Simulation summary

Q: What does PBE+D3(BJ) give for NbWS3Se in P3m1, #156?
A: The N(E) within ~0.2 eV of EF is 0.455 states/eV per atom.

Q: What does DFT-r2SCAN give for WS3 in P6/mmm, #191 (remark: doubtful: it includes the strain energy of another functional's geometry)?
A: The formation energy from the elements is -0.1 eV/atom.

Task: estimate the HSE03 result for Na8Ti3SnO12 in C2, #5 (pressure: 8 GPa).
Answer: calculated minimum direct energy gap 4.646 eV

Task: estimate the PET-OMat-S (machine-learned potential) result for ordered In0.5Al0.5P0.5As0.5 in Pmm2, #25 (-3% (001) biaxial strain).
Answer: E_strain 13.96 meV per atom and mean in-plane stress σ∥ (positive = tensile) -3.087 GPa

Q: What does Stillinger-Weber (force field) give for ordered Cd0.25Zn0.75S0.5Te0.5 in Cmm2, #35 (+2% (010) biaxial strain)?
A: The average volume per atom is 26 A^3/atom.

Task: estimate the DFT-PBEsol result for Co2PtCu in Cm.
Answer: formation energy from the elements 0.0 eV/atom

Q: What does DFT (LDA) give for ordered SnS1.5Se0.5 in Cm, #8 (Cm-ordered, unlike-pair fraction 33%)?
A: The calculated band gap is 0.5 eV.

Q: What does PET-OMat-S (machine-learned potential) give for In4Al2As3Sb3 in Cm?
A: The lowest Γ-point phonon frequency excluding acoustic modes (imaginary reported as negative) is 27.76 1/cm.

Q: What does DFT (LDA) give for Cd3Ga2SiO8 in Cm, #8?
A: The me* is 0.20 m_0.

Q: What does rev-vdW-DF2 give for BiMnO3 in Pm-3m?
A: The formation energy from the elements is -1.5 eV/atom.

Task: estimate the DFT-PBEsol result for Ba2FeNbO6 in P4/mmm, #123 (relaxed from P4/mmm) (remark: not the ground state).
Answer: N(E) within ~0.2 eV of EF 0.262 states/eV per atom, spin polarization P close to the Fermi level -41.08 % and largest atomic spin magnetic moment 3.254 μ_B

Task: estimate the DFT-r2SCAN result for HfSnTe4 in Imma.
Answer: N(E) within ~0.4 eV of EF 0.447 states/eV per atom

Q: What does HSE06@PBE give for SnGe2O6 in C2, #5?
A: The calculated band gap is 4.4 eV.

Q: What does DFT-PBE give for cubic SrTiO3 (pressure: 12 GPa)?
A: The average volume per atom is 12 A^3/atom.
When SrTiO3 (Pm-3m) at ambient pressure is measured, the volume is 11.91 Å³/atom (diffraction).

Task: estimate the PBE+D3(BJ) result for As2S3 in C2/m, #12 (lattice parameters set to As2Se3 values).
Answer: lowest Γ-point phonon frequency excluding acoustic modes (imaginary reported as negative) 45.51 1/cm

Q: What does DFT-PBE give for ordered In0.5Ga0.5P in P3m1, #156?
A: The me* is 0.07 m_0.
In the lab, In0.5Ga0.5P (alloy, F-43m) shows an electron mass of 0.092 m_e (film, optically detected cyclotron resonance).

Q: What does SevenNet-l3i5 (machine-learned potential) give for H2CdGeO4 in Pm (remark: without LO-TO splitting)?
A: The highest-frequency Γ mode without LO–TO splitting is 2739 1/cm.

Q: What does DFT-PBE give for Bi in P4/nmm, #129 (pressure: 1.5 GPa)?
A: The lowest Γ-point phonon frequency excluding acoustic modes (imaginary reported as negative) is 23.29 1/cm.

Task: estimate the MACE-MPA-0 (machine-learned potential) result for ordered VSe0.5S0.5 in P-6m2, #187 (remark: not the ground state; doubtful: it relaxed to a cell whose proportions differ from the given one's by over 8%).
Answer: GH 61.89 GPa, isotropic Young's modulus in the Voigt–Reuss–Hill (VRH) scheme 149.4 GPa, C11 119.8 GPa, C12 34.97 GPa, C13 77.34 GPa and C33 214.3 GPa

Task: estimate the PET-OMat-S+D3(BJ) (machine-learned potential) result for ordered InAs0.5P0.5 in P-4m2, #115 (remark: without LO-TO splitting).
Answer: highest-frequency Γ mode without LO–TO splitting 296 1/cm

Q: What does SevenNet-l3i5 (machine-learned potential) give for W2CoPt in Pmm2?
A: The formation energy from the elements is -0.1 eV/atom.

Q: What does PBE+D3(BJ) give for ordered W0.25Mo0.75Se2 in P-6m2, #187 (+1% axial strain along [1-100] at fixed cross-section)?
A: The E_strain is 1.140 meV per atom and the uniaxial tensile stress (negative in compression) is 1.830 GPa.

Task: estimate the RPBE result for Ga2InP2Sb in P3m1, #156.
Answer: average volume per atom 27 A^3/atom

Q: What does GLLB-SC give for ordered In0.25Ga0.75P in Cm, #8?
A: The hole effective mass (harmonic mean over directions) is 0.238 m_0.

Task: estimate the DFT-PBEsol result for Ga2AlN3 in P3m1, #156 (-0.5% (0001) biaxial strain).
Answer: average volume per atom 11 A^3/atom

Q: What does PET-OMAD-S (machine-learned potential) give for LaY in P-6m2, #187?
A: The average volume per atom is 33 A^3/atom.

Task: estimate the MACE-MPA-0 (machine-learned potential) result for HfNbO4 in I4_1/a, #88.
Answer: average volume per atom 11 A^3/atom

Task: estimate the r²SCAN+rVV10 result for Ti3MoSi3Ge in Pm, #6 (uniaxial strain ∥ [100]: -3%).
Answer: calculated band gap 0.0 eV

Task: estimate the DFT-PBEsol result for NiCu in Pmma.
Answer: D_calc 9.381 g/cm3 and average nearest-neighbour interatomic distance 2.462 Å

Q: What does DFT (LDA) give for ordered Sn0.5Ge0.5S0.5Se0.5 in Pmn2_1, #31?
A: The calculated band gap is 0.6 eV.

Task: estimate the DFT (LDA) result for a sheet of Sn4S5Se3 (+1% uniaxial strain in its plane, at right angles to a shortest lattice vector).
Answer: average nearest-neighbour interatomic distance 2.585 Å, height difference Δz between the highest and lowest atoms 3.050 Å, distance from tin to the closest atom in its first coordination shell 2.552 Å, first-shell Sn bond distance (max.) 2.674 Å and in-plane transverse strain -0.236 %

Q: What does DFT-PBEsol give for a 2D sheet of MoSeTe (isotropic in-plane strain of +1.2%)?
A: The me* is 0.60 m_0.